Li11Ti24N36 (P2/m) | DFT (r2SCAN) | formation energy -1.57 eV/atom
monoclinic Rb$_3$GdSc$_2$O$_6$ (C2/m, No. 12) | an estimate of Ce³⁺'s light (PBEsol ΔSCF and a learned potential's force constants, scaled to measurement) | estimated photon energy of 5d → 4f emission from trivalent cerium 1.81 eV
orthorhombic mercury(II) tungstate (HgWO$_4$) (Pbcn, No. 60) | r2SCAN+rVV10 | ρ 8.97 g/cm3 | ΔE vs. competing phases -33 meV per atom | E$_{coh}$ 5.16 eV/atom; vs experiment: HgWO4 (monoclinic, C2/c): density = 9.212 g/cm³
Ti7MoN8 (Fm-3m), (100) surface | DFT (r2SCAN) | E$_{ad}$ (intact H$_2$O, r2SCAN) -0.73 eV
tetragonal cadmium pyroniobate (Cd$_2$Nb$_2$O$_7$) (I$\bar{4}$2d, No. 122) | hybrid DFT (HSE06) | calculated E$_g$ (direct) 3.97 eV
tetragonal CoRu$_2$Pt$_2$Al$_4$ (I4/mmm, No. 139) | DFT (r2SCAN) | atomic volume 13.3 Å3/atom
Sr2ThIr8PbGe6Si2 (P4/mmm) | DFT (r2SCAN) | average surface energy of the equilibrium crystal shape 0.69 J/m^2 | dominant facet family's share of the equilibrium crystal shape (ECS) area 64 % | ECS flatness 3.91 | elongation of the Wulff polyhedron 1 | equilibrium crystal shape (ECS) sphericity Ψ 0.69 | formation energy of a 5-nanometer particle -0.532 eV/atom
tetragonal Hf$_5$Ni$_{21}$Pt$_5$Te$_{10}$ (I4, No. 79) | DFT (r2SCAN) | ρ 10.12 g/cm3 | ΔE vs. competing phases 14 meV per atom | E$_{coh}$ 4.88 eV/atom | electronic density of states at the Fermi level N(E$_F$) 0.40 per eV per atom
rhombohedral potassium niobium oxide | HSEsol | calculated E$_g$ (direct) 4.58 eV | ρ 4.75 g/cm3 | ΔE vs. competing phases -88 meV per atom; vs experiment: KNbO3 (Amm2): density = 4.59 g/cm³ (298 K)
orthorhombic Mg$_2$ZnO$_3$(001) (Cmcm, No. 63) | DFT (r2SCAN) | surface energy γ 1.00 J/m^2
tetragonal Nd$_2$MgAg$_2$ (P4/mbm, No. 127) | DFT (r2SCAN) | ρ 6.69 g/cm3 | ΔE vs. competing phases 6 meV per atom | electronic density of states at the Fermi level N(E$_F$) 0.91 per eV per atom
chalcopyrite MgSnP$_2$(110) | DFT (r2SCAN) | ionization potential (IP) 5.67 eV
trigonal Ho$_4$Si$_2$As$_3$ (P$\bar{3}$m1, No. 164) | DFT (r2SCAN) (remark: 4f moments left out) | magnetic moment per atom 0.00 μ_B/atom
rocksalt barium telluride | r2SCAN+rVV10 | compression modulus 32 GPa; vs experiment: bulk modulus = 35.8 GPa
rhombohedral Cd$_9$In$_{14}$GeS$_{32}$ (R3m, No. 160) | DFT (r2SCAN) | compression modulus 72 GPa
triclinic Ca$_3$N$_4$ (P$\bar{1}$, No. 2), NSP calculation | DFT (r2SCAN) | formation energy -0.75 eV/atom
orthorhombic PmBO$_3$ (Pnma, No. 62) | hybrid DFT (HSE06) (remark: 4f levels left out) | calculated E$_g$ (direct) 6.44 eV
Rb2LiAlAs2 (Pmmn), (120) surface | HSE06, as a correction to r2SCAN+rVV10 (remark: about 0.5 eV less on a face of like energy; a learned potential puts a cut that couldn't be used 0.06 J/m² lower) | HSE06 ionisation potential (IP) 3.11 eV | EA (HSE06, most stable surface) 2.06 eV
orthorhombic beryllium silicon nitride (BeSiN$_2$) (Pca2$_1$, No. 29) | a calculation of effective masses (r2SCAN on HSE06's structure, without spin-orbit coupling) | separation ΔE between the top valence band and the next lower band at the hole band edge 0.02 eV
SrCe2O4 (P63/mmc), neutral Sr vacancy, Sr-rich | DFT (r2SCAN) | energy of formation 0.69 eV
Ta4ReAu2 (I4/mmm) | DFT (r2SCAN) | ρ 18.01 g/cm3 | E$_{coh}$ 6.81 eV/atom | electronic density of states at the Fermi level N(E$_F$) 0.465 per eV per atom
orthorhombic InAl$_3$Sb$_4$ (Pmm2, No. 25) | r2SCAN+rVV10 | shear modulus of elasticity 29 GPa | Young modulus 75 GPa
hexagonal LaNb$_3$O$_6$ (P6$_3$22, No. 182) | DFT (r2SCAN) | ε$_∞$ (r2SCAN) 8.27
rhombohedral MoBO3 (R-3c, rhombohedral) | r2SCAN+U | calculated bandgap energy 3.54 eV